Calculated properties

Al3WSc2(111) slab (space group P4_332, No. 212) | r2SCAN meta-GGA | γ_surf: 1.63 J/m^2
AlSiTe (space group R-3m, No. 166) | r2SCAN meta-GGA | bulk modulus K: 25 GPa
Al3Zr3Mg (space group P-6m2, No. 187) | r2SCAN meta-GGA | density: 4.60 g/cm3 | energy relative to competing phases: 119 meV per atom | cohesion energy: 4.57 eV/atom | DOS at EF: 0.58 per eV per atom
CuLuO3 (space group Cmcm, No. 63) | r²SCAN+U+rVV10 (remark: the magnetic order is undecided) | net magnetic moment μ: 0.13 Bohr magnetons per atom
Ti2CoTe4(100) slab (space group P2/c, No. 13), slab: large | r2SCAN meta-GGA | ΔE_H* (r2SCAN): -0.36 eV | r²SCAN adsorption energy of OH: -0.61 eV | difference in adsorption energy (H minus OH) at the r2SCAN level: 0.25 eV
Co(PO2Cl2)Cl·H2O (space group P21/c) | r²SCAN+U+rVV10 | maximum magnetic moment on an individual atom: 2.58 Bohr magnetons | magnetization: 0.00 T | FM stabilisation energy against the most favourable competing order: -6 meV per magnetic atom
Li2GeSe3 (space group P2_1/c, No. 14) | r²SCAN+rVV10 | formation energy per atom: -0.86 eV/atom
Ga2Ti2O7 (space group C2/c) | derived from the study of a defect (r²SCAN, against HSE06's band edges), and from the study of self-trapping (r²SCAN, with the carrier's self-interaction removed) | energy cost of replacing a hole with a proton: -1.86 eV
RhVO4 (rhodium orthovanadate) (space group I4_1md, No. 109) | r²SCAN+U | formation energy per atom: -1.76 eV/atom
Co17Ca2 (space group R-3m, No. 166) | r2SCAN meta-GGA | formation energy per atom: 0.04 eV/atom
Zn16TiGe7Si8As32 (space group P-4, No. 81) | r²SCANh | volume: 21.9 Å3/atom
ReCu2Cl6 (space group P-1, No. 2) | r²SCAN+rVV10 | volume: 20.9 Å3/atom
trirutile-type Al2TeO6 | HSE06 hybrid DFT | net magnetic moment μ: 0.00 Bohr magnetons per atom
PdTc (space group P-6m2, No. 187) | r2SCAN meta-GGA | volume: 14.4 Å3/atom
TiReN3 (space group Cmcm), (010) surface | r2SCAN meta-GGA | γ_surf: 1.20 J/m^2
La2K2Se3 (space group R-3m, No. 166) | r²SCAN+rVV10 | net magnetic moment μ: 0.00 Bohr magnetons per atom
HgZn3Se4 (space group P-43m) | HSE06 hybrid DFT | theoretical minimum direct band gap: 1.66 eV
BiBO3 (bismuth orthoborate) (space group P2_1/c, No. 14) | r2SCAN meta-GGA | volume: 14.4 Å3/atom [measured: volume 13.07 Å³/atom (diffraction)]
MgLaCsTe3 (space group Cmcm, No. 63) | r²SCAN+rVV10 | theoretical Eg: 2.19 eV
Ba3ZnOs2O9 (space group P-3m1) | HSE06 hybrid DFT | theoretical minimum direct band gap: 2.53 eV | theoretical energy gap including spin-orbit interaction: 2.25 eV
Sb2O3 (diantimony trioxide) (space group Fd-3m, No. 227) | r2SCAN meta-GGA | volume: 18.0 Å3/atom [measured: volume 17.34 Å³/atom (diffraction)]
Al7Y2NaC7(0001) slab (space group P-3m1, No. 164) | r2SCAN meta-GGA | γ_surf: 0.77 J/m^2
ordered Zr0.5Ti0.5N(10-13) slab (space group P6_3/mmc, No. 194) | r2SCAN meta-GGA | γ_surf: 2.03 J/m^2
Sn2ZnCdN4 (space group I-4, No. 82) | r²SCAN+rVV10 | density: 6.80 g/cm3 | energy relative to competing phases: 61 meV per atom | cohesion energy: 3.67 eV/atom